We ran DFT (PBEsol) on W₂Nb (I4/mmm) and found that its density is 15.73 g/cm³, its mean distance to the nearest neighbour is 2.744 Å, its lattice constant a is 3.184 Å, its lattice constant c is 9.589 Å and its mean distance from the Nb site to its 8 nearest neighbours is 2.778 Å. When Cd₂SSe (P3m1) is calculated with r2SCAN meta-GGA, the density is 5.135 g/cm³, the mean distance to the nearest neighbour is 2.580 Å, the lattice constant a is 4.250 Å, the lattice constant c is 27.77 Å and the mean distance from the Cd site to its 4 nearest neighbours is 2.604 Å. We ran DFT (PBEsol) on WC-type TaC and found that its density is 14.17 g/cm³, its mean distance to the nearest neighbour is 2.256 Å, its lattice constant a is 3.022 Å, its lattice constant c is 2.859 Å and its mean distance from the C site to its 6 nearest neighbours is 2.256 Å. In experiments on TaC (cubic, Fm-3m), the density is 14.5 g/cm³ (293 K). When PbSb₂P₂I₂ (R3m) is calculated with DFT (PBE), the density is 6.217 g/cm³, the mean distance to the nearest neighbour is 2.936 Å, the lattice constant a is 3.975 Å, the lattice constant c is 44.88 Å and the mean distance from the Pb site to its 3 nearest neighbours is 2.780 Å. When ZrSSe (P63mc) is calculated with PBE+D3(BJ), the density is 4.911 g/cm³, the mean distance to the nearest neighbour is 2.610 Å, the lattice constant a is 3.599 Å and the mean distance from the Zr site to its 6 nearest neighbours is 2.636 Å. We ran DFT (PBE) on CoPdGe (P3m1) and found that its density is 9.376 g/cm³, its mean distance to the nearest neighbour is 2.484 Å, its lattice constant a is 2.868 Å, its lattice constant c is 5.919 Å and its mean distance from the Ge site to its 12 nearest neighbours is 2.693 Å. We ran r2SCAN meta-GGA on Nb₃AsP₂ (Cm) (Cm-ordered, unlike-pair fraction 50%) and found that its density is 6.985 g/cm³, its mean distance to the nearest neighbour is 2.552 Å, its lattice constant a is 12.04 Å, its lattice constant b is 3.374 Å, its lattice constant c is 10.13 Å and its β of the conventional cell is 106.3 °. When stishovite (SiO₂) is calculated with DFT (PBEsol), the density is 4.228 g/cm³, the mean distance to the nearest neighbour is 1.768 Å, the lattice constant a is 4.194 Å, the lattice constant c is 2.683 Å and the mean distance from the Si site to its 4 nearest neighbours is 1.768 Å. Experimentally, SiO2 (P42/mnm) has a density of 4.29 g/cm³ (stishovite, quenched, zero pressure) and a = 4.179, c = 2.665 Å (powder). When AgCd₂OH₃ (P4/mmm) is calculated with DFT (PBEsol), the density is 6.401 g/cm³, the mean distance to the nearest neighbour is 2.249 Å, the lattice constant a is 4.498 Å, the lattice constant c is 4.510 Å and the mean distance from the Cd site to its 4 nearest neighbours is 2.249 Å. We ran DFT (PBE) on ScNb₂VB₄ (P1) (P1-ordered, unlike-pair fraction 50%) and found that its density is 6.008 g/cm³, its mean distance to the nearest neighbour is 2.091 Å, its lattice constant a is 4.652 Å, its lattice constant b is 6.227 Å and its lattice constant c is 6.618 Å. When Cd₄SeS₃ (Pm-3m) is calculated with DFT (PBEsol), the density is 6.402 g/cm³, the mean distance to the nearest neighbour is 2.726 Å, the lattice constant a is 5.452 Å and the mean distance from the Cd site to its 6 nearest neighbours is 2.726 Å. We ran DFT (PBE) on Mo (Fm-3m) and found that its density is 9.957 g/cm³, its mean distance to the nearest neighbour is 2.829 Å, its lattice constant a is 4.000 Å and its mean distance from the Mo site to its 12 nearest neighbours is 2.829 Å. When Mo (Im-3m) is measured, the density is 10.3 g/cm³ (fibre). When InGa₃As₄ (Cc) is calculated with DFT (PBEsol), the density is 5.347 g/cm³, the mean distance to the nearest neighbour is 2.478 Å, the lattice constant a is 8.158 Å, the lattice constant b is 14.14 Å, the lattice constant c is 7.852 Å and the β of the conventional cell is 121.2 °. We ran DFT (PBE) on Zn3SeTe2 (P63mc) and found that its density is 5.327 g/cm³, its mean distance to the nearest neighbour is 2.580 Å, its lattice constant a is 4.264 Å, its lattice constant c is 21.00 Å and its mean distance from the Zn site to its 4 nearest neighbours is 2.617 Å. When 1T-WS₂ (P-3m1) is calculated with rev-vdW-DF2, the density is 7.665 g/cm³, the mean distance to the nearest neighbour is 2.429 Å, the lattice constant a is 3.204 Å, the lattice constant c is 6.041 Å and the shortest distance from W to another atom is 2.429 Å. Experimentally, WS2 (C7, P63/mmc) has a density of 7.5 g/cm³. We ran PBE+D3(BJ) on HfTiSSe₃ (P3m1) and found that its density is 6.319 g/cm³, its mean distance to the nearest neighbour is 2.563 Å, its lattice constant a is 3.577 Å, its lattice constant c is 11.75 Å and its mean distance from the Ti site to its 6 nearest neighbours is 2.511 Å. We ran DFT (PBE) on GaIn₃N₄ (P3m1) and found that its density is 6.498 g/cm³, its mean distance to the nearest neighbour is 2.098 Å, its lattice constant a is 3.493 Å, its lattice constant c is 11.37 Å and its mean distance from the In site to its 4 nearest neighbours is 2.164 Å. We ran DFT-LDA on InGa₅As₃Bi₃ (P3m1) and found that its density is 6.690 g/cm³, its mean distance to the nearest neighbour is 2.550 Å, its lattice constant a is 4.234 Å, its lattice constant c is 21.02 Å and its mean distance from the Bi site to its 4 nearest neighbours is 2.665 Å. We ran DFT (PBEsol) on MnRu₃Pt₂Pd₂ (Pmmm) (remark: not the ground state) and found that its density is 14.48 g/cm³, its mean distance to the nearest neighbour is 2.628 Å, its lattice constant a is 3.788 Å, its lattice constant b is 3.823 Å, its lattice constant c is 7.613 Å and its mean distance from the Ru site to its 12 nearest neighbours is 2.674 Å. We ran DFT (PBEsol) on HfWN2 (P-3m1) and found that its density is 15.16 g/cm³ and its mean distance to the nearest neighbour is 2.206 Å. When RhPt2 (P-3m1) is calculated with DFT (PBEsol), the density is 18.79 g/cm³, the mean distance to the nearest neighbour is 2.708 Å, the lattice constant a is 2.741 Å, the lattice constant c is 6.696 Å and the mean distance from the Pt site to its 12 nearest neighbours is 2.746 Å. We ran DFT (PBEsol) on rock-salt CsF (Fm-3m) (+1% biaxial strain in the (001) plane) and found that its density is 4.736 g/cm³, its mean distance to the nearest neighbour is 2.955 Å, its shortest distance from F to its first shell of neighbours is 2.955 Å, its longest distance from F to its first shell of neighbours is 3.002 Å and its strain normal to the (001) plane is -0.571 %. Experimentally, unstrained CsF (Fm-3m) has a density of 4.64 g/cm³ (single crystal). When delta-WN is calculated with DFT (PBE), the density is 15.87 g/cm³, the mean distance to the nearest neighbour is 2.203 Å, the lattice constant a is 2.866 Å, the lattice constant c is 2.909 Å and the mean distance from the N site to its 6 nearest neighbours is 2.203 Å. As measured, it has a density of 15940 kg/m³ (hexagonal) and a = 2.9 Å (hP2). We ran DFT (PBEsol) on NaNbSe₃ (R3c) and found that its density is 4.878 g/cm³, its mean distance to the nearest neighbour is 2.518 Å, its lattice constant a is 6.947 Å, its lattice constant c is 17.24 Å and its mean distance from the Se site to its 2 nearest neighbours is 2.573 Å. When Mg₂Zn₂SSe₃ (Pm) is calculated with r2SCAN meta-GGA, the density is 3.946 g/cm³, the mean distance to the nearest neighbour is 2.427 Å, the lattice constant a is 6.617 Å, the lattice constant b is 4.057 Å, the lattice constant c is 7.028 Å and the β of the conventional cell is 90.04 °. When Cd₄SeTe₃ (Pmm2) is calculated with r2SCAN meta-GGA, the density is 5.635 g/cm³, the mean distance to the nearest neighbour is 2.753 Å, the lattice constant a is 4.568 Å, the lattice constant b is 9.142 Å, the lattice constant c is 6.432 Å and the shortest distance from Cd to another atom is 2.678 Å. We ran DFT (PBE) on MgCdZn₂Se₄ (Pm) and found that its density is 4.683 g/cm³, its mean distance to the nearest neighbour is 2.519 Å, its lattice constant a is 5.904 Å, its lattice constant b is 4.172 Å, its lattice constant c is 8.398 Å and its β of the conventional cell is 90.02 °. When Zr₂HfCN₂ (I4/mmm) is calculated with DFT (PBEsol), the density is 9.281 g/cm³, the mean distance to the nearest neighbour is 2.275 Å, the lattice constant a is 3.229 Å, the lattice constant c is 13.76 Å and the mean distance from the Zr site to its 6 nearest neighbours is 2.288 Å. We ran r2SCAN meta-GGA on Au₄NBr (I-4m2) and found that its density is 12.76 g/cm³, its mean distance to the nearest neighbour is 2.222 Å, its lattice constant a is 7.140 Å, its lattice constant c is 4.502 Å and its mean distance from the Br site to its 4 nearest neighbours is 2.814 Å. When Ti₄Cr₄CN₇ (Amm2) is calculated with DFT (PBEsol), the density is 5.879 g/cm³, the mean distance to the nearest neighbour is 2.041 Å, the lattice constant a is 4.166 Å, the lattice constant b is 8.314 Å, the lattice constant c is 8.309 Å and the mean distance from the Cr site to its 6 nearest neighbours is 2.070 Å. When B2 LaMg (Pm-3m) is calculated with r2SCAN meta-GGA, the density is 4.320 g/cm³, the mean distance to the nearest neighbour is 3.441 Å, the lattice constant a is 3.973 Å and the mean distance from the Mg site to its 8 nearest neighbours is 3.441 Å. Experiment gives LaMg (Pm-3m) a = 3.965 Å (CsCl type, 298 K). When Mg2SnGeO6 (R3) is calculated with DFT (PBEsol), the density is 5.373 g/cm³, the mean distance to the nearest neighbour is 1.958 Å, the lattice constant a is 5.136 Å, the lattice constant c is 13.63 Å and the mean distance from the Mg site to its 3 nearest neighbours is 2.032 Å.